Computed values

WC gives NaCl-type InTe (-3% uniaxial strain parallel to [111]) a calculated energy gap of 0.0 eV. In experiments on unstrained InTe (I4/mcm), the band gap is 0.22 eV (polycrystal, optical absorption).

GAM gives ordered Mg0.5Cd0.5Se (R3m) a cell volume per atom of 29 Å^3/atom.

PBEsol0 gives Ni2As2O7 (C2/m) (under an applied pressure of 15 GPa) a cell volume per atom of 10 Å^3/atom. As measured, Ni2As2O7 (P1) at ambient pressure has a volume of 11.44 Å³/atom (295 K, diffraction).

hybrid DFT (HSE06) predicts that K2Li2SSe (P4mm) (remark: doubtful) has a directional harmonic mean hole mass ⟨1/mh*⟩⁻¹ of 1.068 m₀.

GFN1-xTB (tight binding) gives AlP (P42/mnm) a cell volume per atom of 23 Å^3/atom.

DFT-PBEsol predicts that SbGaS3 (R3c) has a cell volume per atom of 22 Å^3/atom.

DFT (r2SCAN) predicts that NaLi2O9 (Imm2) has an electronic DOS in a window of about ±0.4 eV centered on the Fermi energy of 0.250 states/eV per atom.

rVV10 gives VZr2Se6 (P-31m) an elastic tensor component C13 of 18.03 GPa, an elastic tensor component C33 of 46.78 GPa, an elastic tensor component C44 of 11.32 GPa, a maximum zone-centre phonon frequency ω_max of the modelled cell of 246.9 1/cm, a highest spin moment of any atom of 1.304 Bohr magnetons and a ν (Hill average) of 0.272.

DFT-PBEsol predicts that MgPb4S5 (R3m) has a minimum optical phonon frequency ω_min at the Γ point (imaginary modes negative) of -25.65 1/cm.

DFT-PBEsol predicts that CsPS3 (Immm) has an elastic Debye temperature θD of 137.3 K.

LAK gives Bi2OS2 (P4/nmm) (biaxial ε∥ = +1%, (001) plane) a calculated energy gap of 1.4 eV. Experimentally, unstrained Bi2OS2 (tetragonal layered, CeOBiS2 type, P4/nmm) has a band gap of 0.99 eV (powder, diffuse reflectance).

DFT (r2SCAN) gives KNa2TlBrCl3 (Pm) (-1.5% biaxial strain in the (001) plane) a strain energy Es of 1.204 meV/atom and a mean in-plane stress (negative in compression) of -0.467 GPa.

DFT (r2SCAN) predicts that Cd2PtAg (P4/mmm) has a cell volume per atom of 18 Å^3/atom.

rVV10+SOC gives Ti3S3Se2Te (P3m1) (lattice fixed to that of Mo3S3Se2Te) an electronic DOS in a window of about ±0.2 eV centered on the Fermi energy of 0.751 states/eV per atom.

MS0 predicts that Na3HF2 (P-3m1) has a cell volume per atom of 13 Å^3/atom.

hybrid DFT (HSE06) gives AlB2-type TiB2 (P6/mmm) a cell volume per atom of 8 Å^3/atom. Experiment gives it a volume of 8.59 Å³/atom (diffraction).

mBEEF predicts that Sc2TiRu3Si3 (Amm2) has a formation energy from the elements of -0.9 eV per atom.

GAM gives Au4Al (Cmmm) an electronic DOS in a window of about ±0.2 eV centered on the Fermi energy of 0.274 states/eV per atom.

evGW@r²SCAN gives KBrF2 (P63/mmc) a calculated energy gap of 7.9 eV.

AM05 gives MgSiO3 (C2/m) (remark: doubtful: it includes the strain energy of another functional's geometry) a formation energy from the elements of -2.7 eV per atom. In experiments on MgSiO3 (enstatite, Pbca), the formation enthalpy is -1545.6 kJ/mol, or -3.2038 eV/atom (298.15 K).

hybrid DFT (HSE06) gives BaSWO6 (P3) a calculated energy gap of 4.7 eV.

DFT-PBEsol predicts that Hf2N (Pnnm) has a ρ(300 K) of 28 μΩ-cm.

PET-MAD-S 1.6+D3(BJ) (machine-learned potential) gives CuAu-ordered CuAlSe2 (-0.8% uniaxial strain parallel to [110]) (remark: without LO-TO splitting) a maximum zone-center phonon frequency (no LO-TO splitting) of 389 1/cm.

DFT-PBEsol gives Sc2S2Te (Immm) (remark: doubtful) an ε(0) of 22.